DFT results

| crystal | symmetry | case | expt. | method | remark | ω<sub>max</sub>(Γ) [cm-1] |
|---|---|---|---|---|---|---|
| 3R-AgInO<sub>2</sub> | - | +1% [11-20] uniaxial strain | unstrained AgInO2 (3-layer polytype, R-3m): highest zone-centre phonon 614 cm⁻¹ (powder, Raman) | SOGGA | without LO-TO splitting | 602 |
| CaMgPO4F | C2/c | +2.25% shear strain between [100] and [010] | - | DFT-PBEsol | without LO-TO splitting | 1043 |
| antiperovskite Cr<sub>3</sub>GaN | - | - | - | DFT-r2SCAN | without LO-TO splitting | 696 |
| zinc blende Si<sub>0.5</sub>Ge<sub>0.5</sub> | - | +0.75% [110] uniaxial strain | Si0.5Ge0.5 (diamond-type random alloy, Fd-3m): highest zone-centre phonon 490 cm⁻¹ (film, 300 K, Raman scattering) | GFN1-xTB (tight binding) | without LO-TO splitting | 332 |
| YPtAuAg | I-4m2 | +1% uniaxial strain along [001], other dimensions held | - | PET-OMat-S (machine-learned potential) | without LO-TO splitting | 179 |
| rock salt SrO | Fm-3m, cubic | - | highest zone-centre phonon 224 cm⁻¹ | DFT-PBEsol | without LO-TO splitting | 206 |
| LiSn2Cl5 | P1 | - | - | DFT-HSE06 | without LO-TO splitting | 264 |
| Co2FeSi | Fm-3m | - | - | PET-OMat-S (machine-learned potential) | without LO-TO splitting | 297 |
| BaCa2SeO6 | R-3 | +2% biaxial strain in the (0001) plane | - | DFT-HSE06 | without LO-TO splitting | 689 |
| Tl<sub>2</sub>CuSbS<sub>4</sub> | I-42m, tetragonal | - | - | DFT-r2SCAN | without LO-TO splitting | 327 |
| HfSe<sub>2</sub> | Pnma, orthorhombic | - | - | PET-MAD-S 1.6+D3(BJ) (machine-learned potential) | without LO-TO splitting | 232 |
| HfAg<sub>5</sub> | P4/mmm, tetragonal | biaxially strained by +2% in the (001) plane, cell otherwise fixed | - | DFT-HSE06 | without LO-TO splitting | 141 |